Simulation summary

In4GaAs4Sb [R3m], (11-20) surface, 6.5 Å film by DFT-PBE -> ionization potential (IP) 4.82 eV
Ru2Al3 [I4/mmm] by DFT-PBEsol -> mean density of states in a window of roughly ±0.2 eV centred on EF 0.261 states/eV per atom
In2Al2PAs3 [R3m], neutral As vacancy (next to 4 In), 32-atom cell by DFT-PBEsol -> average outward displacement of the defect's nearest neighbors -0.270 angstrom, max. displacement of host atoms 0.590 angstrom
YScInN3 [No. 44] by DFT-PBE -> me* 0.40 m_0
(100)-oriented TiWO4 surface [No. 119], 3.9 Å film by AM05 -> E_vac − EF 3.95 eV
(010)-oriented Pt2SSe2Te surface [No. 8], 5.7 Å film by DFT-r2SCAN -> calculated bandgap 0.00 eV
(010)-oriented GST surface [No. 8], 9.0 Å film by DFT-PBEsol (remark: doubtful) -> E_vac − EF 4.63 eV [experimental value: Ge2Sb2Te5 (metastable rock salt, Fm-3m): work function 5.1 eV (film, (111) face, laser photoemission)]
Li4Ag4SO3 [No. 44] by SevenNet-0 (machine-learned potential) -> average volume per atom 16.2 Å³ per atom